First-principles data

| crystal | space group | system | functional | remark | result | lab value |
|---|---|---|---|---|---|---|
| monoclinic Cs₂PbZn₂Te₄ | C2/m | - | GGA-PBEsol | - | mean atomic volume 35.3 A^3/atom | - |
| Ge6STe5 | P-3m1 | - | r²SCAN | without LO-TO splitting | highest-frequency Γ mode without LO–TO splitting 200 cm-1 | - |
| orthorhombic BaZnO₂ | Cmcm | under biaxial strain of +3% in the (010) plane | GGA-PBEsol | - | minimum optical phonon frequency ω_min at the Γ point (imaginary modes negative) 64.35 cm-1; isotropic average of the lattice thermal conductivity tensor at 300 K 2.983 W m-1 K-1; lattice thermal conductivity (κ_xx + κ_yy + κ_zz)/3 at 300 K with one isotope per element 2.994 W m-1 K-1 | - |
| orthorhombic CuAl₃ | Pmmn | - | r²SCAN | - | mean atomic volume 14.6 A^3/atom | - |
| monoclinic ordered GeSe₀.₇₅S₀.₂₅ | Cm | - | GGA-PBEsol | doubtful | static dielectric constant κ 17.4 | - |
| cubic SrAg₂Y | Fm3̄m | in the unit cell of SrMg₂Y | r²SCAN | - | average DOS within approximately ±0.2 eV of the Fermi level 0.884 states/eV per atom; average electron speed at the Fermi level 5.041 10⁵ m/s; isotropically averaged Drude plasma energy 4.897 eV; orientation-averaged ρλ product 12.43 10⁻¹⁶ Ω m² | - |
| HgMg3S3Se | R3m | - | GGA-PBEsol | - | single-crystal elastic constant C13 38.41 GPa; single-crystal elastic constant C33 86.81 GPa; single-crystal elastic constant C44 14.53 GPa; Poisson's ratio (Voigt–Reuss–Hill average) 0.364; polycrystalline longitudinal sound velocity 4.477 km s⁻¹; v_t (polycrystal) 2.068 km s⁻¹ | - |
| NaZnSeH | R-3m | +0.75% biaxial strain in the (11-20) plane | M06-SX | - | theoretical band-gap energy 3.66 eV | - |
| tetragonal B₅N₂P₂As | I4̄m2 | - | MACE-MPA-0 (machine-learned potential) | - | minimum optical phonon frequency ω_min at the Γ point (imaginary modes negative) 149.5 cm-1 | - |
| orthorhombic SrAgGa₂Sn | Imm2 | - | GGA-PBEsol | - | volumetric mass density 6.599 g/cc; avg. NN distance r_NN 2.778 angstrom; a 4.300 angstrom; unit cell dimension b 4.629 angstrom; lattice parameter c 11.47 angstrom; mean bond length between the Ag site and its 5 nearest neighbours 2.695 angstrom | - |
| rhombohedral LaAuO₂ | R3̄m | under biaxial strain of +0.5% in the (0001) plane | N12 | - | minimum optical phonon frequency ω_min at the Γ point (imaginary modes negative) 83.23 cm-1 | - |
| tetragonal CaNiAlSi₂ | I4̄m2 | - | r²SCAN | - | mean atomic volume 16.4 A^3/atom | - |
| tetragonal InSn | P4/mmm | uniaxial strain ε = -2% along [100] | HSE | doubtful: the k-mesh, or the interpolation on it, may be too coarse; without LO-TO splitting | highest-frequency Γ mode without LO–TO splitting 83 cm-1 | - |
| hexagonal Y₃NiAl₅ | P6̄2m | - | GGA-PBEsol | without LO-TO splitting | highest-frequency Γ mode without LO–TO splitting 327 cm-1 | - |
| trigonal Mg₂Al₂S₃Te₂ | P3̄m1 | - | HLE17 | - | harmonic average of the effective mass of holes over crystal directions 0.511 m_0 | - |
| monoclinic TlHfS₂Cl | P2₁/m | - | GGA-PBEsol | - | mean atomic volume 25.5 A^3/atom | - |
| cubic Nb₄Rh₄Bi₃Sb | P4̄3m | - | r²SCAN | - | average DOS within approximately ±0.4 eV of the Fermi level 0.746 states/eV per atom; spin polarization P close to the Fermi level 70.40 %; ω_max(Γ) of the simulation cell 221.1 cm-1; maximum local spin moment 1.526 μB; ΔE_mix vs. F4̄3m NbRhSb and F4̄3m NbRhBi -5.957 meV per atom | - |
| triclinic ZnAlCl₄ | P1̄ | - | r²SCAN+D3(BJ) | - | volumetric mass density 2.492 g/cc; avg. NN distance r_NN 2.171 angstrom; a 6.503 angstrom; unit cell dimension b 6.505 angstrom; lattice parameter c 8.797 angstrom; mean interatomic distance between zinc and its 4 nearest neighbouring atoms 2.446 angstrom | - |
| SrCaCu2 | Amm2 | - | PET-OMat-S (machine-learned potential) | - | ΔE_f -0.11 eV per atom | - |
| rhombohedral CaMgS₂ | R3̄m | - | PET-OMAD-S (machine-learned potential) | - | mean atomic volume 19.7 A^3/atom | - |
| NbMo5 | Cmmm | - | HSE03 | - | mean atomic volume 15.8 A^3/atom | - |
| orthorhombic LaYGaSn | Amm2 | - | MACE-MPA-0 (machine-learned potential) | - | ΔE_f -0.72 eV per atom | - |
| TiSi | Fm-3m | - | PBEsol+DMFT | - | max. long-lived d moment (PM state) 0.000 μB; largest instantaneous d-shell moment m_inst 1.570 μB; quasiparticle mass enhancement 1.100 | - |
| tetragonal Zr₂NbC₂N | I4/mmm | - | MACE-MPA-0 (machine-learned potential) | - | single-crystal elastic constant C44 146.7 GPa; Poisson's ratio (Voigt–Reuss–Hill average) 0.244; polycrystalline longitudinal sound velocity 8.451 km s⁻¹; v_t (polycrystal) 4.916 km s⁻¹; Debye temperature from elastic constants 702.6 K | - |
| HfNi2Ga | Fm-3m | - | GGA-PBEsol | - | mean atomic volume 13.5 A^3/atom | volume = 13.81 Å³/atom (diffraction) |
| CaYPd6Au4 | Immm | - | r²SCAN+SOC | - | average DOS within approximately ±0.4 eV of the Fermi level 0.480 states/eV per atom | - |
| hexagonal ordered Zr₂In₀.₅Al₀.₅ | P6̄m2 | - | GGA-PBEsol | - | B_0 109 GPa | - |
| Mg2Pb2SnS5 | R3m | at 3 GPa | GGA-PBEsol | without LO-TO splitting | highest-frequency Γ mode without LO–TO splitting 328 cm-1 | - |
| rhombohedral ordered In₀.₈Al₀.₂Sb | R3m | - | OFR2 | doubtful: the gap is so narrow that the bands may be inverted | effective mass of electrons 0.02 m_0 | - |
| tetragonal Sr₄SbBiO | I4mm | - | HSEsol | - | theoretical direct gap E_g,dir 1.645 eV | - |
| AlHfNbO6 | P-31c | - | GGA-PBEsol | without LO-TO splitting | highest-frequency Γ mode without LO–TO splitting 727 cm-1 | - |
| tetragonal ordered CsK₀.₅Rb₀.₅Te | P4̄m2 | - | HSE03+SOC | - | single-crystal elastic constant C33 19.12 GPa; single-crystal elastic constant C44 3.78 GPa; Poisson's ratio (Voigt–Reuss–Hill average) 0.326; polycrystalline longitudinal sound velocity 2.316 km s⁻¹; v_t (polycrystal) 1.178 km s⁻¹; Debye temperature from elastic constants 103.3 K | - |